Computed values

formula, space group, case, method, result, experiment
Ti3NbGa2N2, P3m1, -, r²SCAN+SOC, density of states within about 0.2 eV of the Fermi level 0.473 states/eV per atom, -
HfCoNiSi3, R3m, "biaxial ε_∥ = -0.5%, (0001) plane", SCAN, density of states within about 0.2 eV of the Fermi level 0.318 states/eV per atom, -
WC-type HfS, -, -, r2SCAN, density of states within about 0.2 eV of the Fermi level 0.062 states/eV per atom, -
RhSn2, I4/mcm, "biaxial ε_∥ = +2%, (110) plane", r2SCAN, "density of states within about 0.2 eV of the Fermi level 0.399 states/eV per atom; energy relative to the unstrained cell 9.350 meV/atom; mean in-plane stress, positive in tension 3.717 GPa", -
Ca2Pd2In, Immm, at the lattice parameters of Ca2Pd2Ag, HSE06, density of states within about 0.2 eV of the Fermi level 0.429 states/eV per atom, -
AlLa2Y, P4mm, -, HSE06, density of states within about 0.2 eV of the Fermi level 0.815 states/eV per atom; mean Fermi velocity 3.348 10⁵ m/s, -
Ba2AgAuP2, P-6m2, on the lattice of Ba2AgAuAs2, PBEsol, density of states within about 0.2 eV of the Fermi level 0.030 states/eV per atom, -
HfZrRu2Bi2, P-4m2, -, LDA, density of states within about 0.2 eV of the Fermi level 1.317 states/eV per atom, -
Mo2AuC, R-3m, at the lattice parameters of Nb2AuC, r2SCAN, "density of states within about 0.2 eV of the Fermi level 0.678 states/eV per atom; mean Fermi velocity 3.932 10⁵ m/s; Drude plasma energy (mean over directions) 4.596 eV; Drude plasma energy (in the basal plane) 4.563 eV; Drude plasma energy (along c) 4.662 eV; resistivity times mean free path, ρλ (mean over directions) 10.44 10⁻¹⁶ Ω m²", -
Fe3Ge, Fm-3m, +2.4% uniaxial strain along [111], PBEsol, "density of states within about 0.2 eV of the Fermi level 0.770 states/eV per atom; mean Fermi velocity 2.729 10⁵ m/s; spin polarisation near the Fermi level -20.16 %; largest spin moment on one atom 2.574 μB; energy relative to the unstrained cell 6.773 meV/atom; uniaxial stress, positive in tension 7.706 GPa", "unstrained Fe3Ge (Pm-3m): ordered moment = 2.2 μB (for Fe, by magnetisation measurements)"
Ba2AuCuP2, P-6m2, -, r²SCAN+rVV10, density of states within about 0.2 eV of the Fermi level 0.140 states/eV per atom, -
MoRu2, C2/c, -, PBEsol, "density of states within about 0.2 eV of the Fermi level 0.828 states/eV per atom; Drude plasma energy (mean over directions) 5.787 eV; resistivity times mean free path, ρλ (mean over directions) 7.450 10⁻¹⁶ Ω m²", -
CoRhF6, R-3, -, r²SCAN-L, density of states within about 0.2 eV of the Fermi level 0.689 states/eV per atom; spin polarisation near the Fermi level -82.89 %; largest spin moment on one atom 2.894 μB, -
Zr3AuGa5, P-62m, -, HSE06, density of states within about 0.2 eV of the Fermi level 0.673 states/eV per atom, -
MoRu3, P6_3/mmc, -, HSE06, density of states within about 0.2 eV of the Fermi level 0.736 states/eV per atom, -
Mg3Cu2In, P4/mmm, -, r²SCAN+SOC, density of states within about 0.2 eV of the Fermi level 0.289 states/eV per atom, -
ZrHfGe2Sb2, P4mm, -, rev-vdW-DF2, density of states within about 0.2 eV of the Fermi level 0.363 states/eV per atom, -
ZrZnAl2, P4/mmm, on the lattice of ZrAuAl2, r2SCAN, density of states within about 0.2 eV of the Fermi level 0.240 states/eV per atom, -
TiRu7, P-6m2, -, r2SCAN, density of states within about 0.2 eV of the Fermi level 0.957 states/eV per atom, -
TiAs, P4/nmm, -, WC, density of states within about 0.2 eV of the Fermi level 0.692 states/eV per atom; mean Fermi velocity 3.759 10⁵ m/s, -
LaPdMnGe2, I-4m2, -, AM05+SOC, "density of states within about 0.2 eV of the Fermi level 0.489 states/eV per atom; largest spin moment on one atom 3.472 μB; largest orbital moment on one atom, in size 0.013 μB", -
BaSrPdAg, Amm2, -, r2SCAN, density of states within about 0.2 eV of the Fermi level 0.492 states/eV per atom; mean Fermi velocity 5.149 10⁵ m/s, -
TaGe, I4_1md, -, r²SCAN+SOC, density of states within about 0.2 eV of the Fermi level 0.801 states/eV per atom; mean Fermi velocity 2.270 10⁵ m/s, -
Hf2WAl3, R-3m, -, PBEsol, density of states within about 0.2 eV of the Fermi level 0.654 states/eV per atom; shear modulus (Hill average) 98.30 GPa; Young's modulus (Hill average) 242.3 GPa; elastic constant C11 268.8 GPa; elastic constant C12 85.51 GPa; elastic constant C13 91.56 GPa, -
TiIrGe, F-43m, -, LDA (VWN), density of states within about 0.2 eV of the Fermi level 1.542 states/eV per atom; mean Fermi velocity 2.177 10⁵ m/s, -
SrAgIn, Imm2, -, OFR2, density of states within about 0.2 eV of the Fermi level 0.550 states/eV per atom, -
Mo8Pd, I4/mmm, at the lattice parameters of Nb8Pd, LDA, density of states within about 0.2 eV of the Fermi level 1.076 states/eV per atom, -
LaLiBi2, P4/nmm, at the lattice parameters of LaPdBi2, PBEsol, density of states within about 0.2 eV of the Fermi level 0.281 states/eV per atom, -
Ni3SnN, Pm-3m, "biaxial ε_∥ = -1.5%, (111) plane", HISS, density of states within about 0.2 eV of the Fermi level 0.265 states/eV per atom, -
SrPdAl3, I4mm, shear strain of +2.25% between the [001] and [110] directions, PBEsol, density of states within about 0.2 eV of the Fermi level 0.459 states/eV per atom; energy relative to the unstrained cell 1.273 meV/atom; shear stress 0.909 GPa, -
Sr2Cu2Al, Immm, -, r2SCAN, "density of states within about 0.2 eV of the Fermi level 0.584 states/eV per atom; Drude plasma energy (mean over directions) 4.145 eV; resistivity times mean free path, ρλ (mean over directions) 16.77 10⁻¹⁶ Ω m²", -
Y2InCu3, P4mm, -, mBEEF, density of states within about 0.2 eV of the Fermi level 0.586 states/eV per atom, -